Ba3AlO4F (space group I4/mcm) by r²SCAN (remark: without LO-TO splitting) → highest-frequency Γ mode without LO–TO splitting 701 cm-1
Ba2AgCuSb2 (space group P-6m2) by HSE → calculated smallest direct gap 0.938 eV, hole effective mass (harmonic mean over directions) 0.117 m0, Voigt–Reuss–Hill shear modulus 29.69 GPa, Young's modulus E in the Hill approximation 72.47 GPa, elastic stiffness c11 98.91 GPa, elastic stiffness c12 28.81 GPa
Si₂Sn (space group P3m1) by HSE → calculated smallest direct gap 0.713 eV
As₂GaIn₅P₄ (space group C2) by GAM → conduction-band effective mass 0.04 m0
CaF₆NaY (space group P3) by HISS → conduction-band effective mass 0.60 m0
AgAl₆Ba (space group P4/mmm) by GGA-PBEsol → elastic stiffness c33 127.3 GPa, elastic stiffness c44 36.17 GPa, Poisson's ratio from the Hill-averaged bulk and shear moduli 0.275, aggregate compressional wave velocity VP 5.245 km/s, vt (polycrystal) 2.923 km/s, θD from the mean sound velocity 350.9 K
O₆Ru₂Si (space group P3̄1m) by DFT-LDA → net magnetic moment μ 0.00 μB per atom
CdHg₃S₄ (space group P4̄3m), on the lattice of MgHg3S4 by TM (remark: doubtful: the gap is so narrow that the bands may be crossed or inverted) → calculated smallest direct gap 0.066 eV
CsH₂I (space group Pmmn) by mBEEF (remark: doubtful) → hole effective mass (harmonic mean over directions) 2.389 m0
wurtzite BP, +2.25% biaxial strain in the (11-20) plane, other dimensions held by HSE → calculated energy band gap 1.74 eV [measured: unstrained BP (phase not stated): band gap = 2.1 eV (indirect, approximate)]
MoNi₁₀V (space group P1̄) by GGA-PBEsol → atomic volume 10.9 Å³/atom
CdPb₆STe₆ (space group R3m), -0.75% biaxial strain in the (0001) plane by MACE-MPA-0 (machine-learned potential) → wavenumber of the lowest-lying optical phonon at the Brillouin zone centre (negative if imaginary) 18.86 cm-1
GaI₄NaRb₂ (space group P2/m), at 2 GPa by DFT-LDA → calculated smallest direct gap 2.705 eV
zinc-blende TeZn, +4.5% shear strain between [001] and [110] by HSE → calculated smallest direct gap 2.074 eV [measured: unstrained TeZn (sphalerite, F-43m): band gap = 2.25 eV (at Γ)]
CoGaMg (space group I4mm) by HSE (remark: doubtful) → compression modulus 72 GPa
Cu₂STe₂Zr (space group C2/m) by PET-OMat-S (machine-learned potential) → atomic volume 23.7 Å³/atom
CoZr₂ (space group I4/mcm) by TPSS (remark: doubtful: it includes the strain energy of another functional's geometry) → enthalpy of formation -0.25 eV per atom [measured: formation enthalpy = -79.3 kJ/mol (by direct synthesis calorimetry)]
Al₂AsInP₂ (space group P3m1), +3% biaxial strain in the (10-10) plane by r²SCAN → atomic volume 23.9 Å³/atom
AuBaMg₂Pt (space group I4mm) by r²SCAN+SOC → calculated energy band gap 0.00 eV
IrNiW₂ (space group P4/mmm), on the lattice of W2IrRh by r²SCAN → density of states within about 0.2 eV of the Fermi energy 0.842 states/eV per atom, avg. Fermi velocity vF 3.887 10⁵ m/s
IrLiS₂ (space group P3̄m1) by PET-OMat-S (machine-learned potential) (remark: without LO-TO splitting) → highest-frequency Γ mode without LO–TO splitting 341 cm-1
N₄Nb₂VZr (space group Pmm2) by GGA-PBEsol → θD from the mean sound velocity 729.9 K
AlCaGaS₂Se₂ (space group P2₁), +0.8% biaxial strain in the (010) plane by r²SCAN (remark: without LO-TO splitting) → highest-frequency Γ mode without LO–TO splitting 444 cm-1
B₄LaZr (space group P6/mmm) by mBEEF → enthalpy of formation -0.65 eV per atom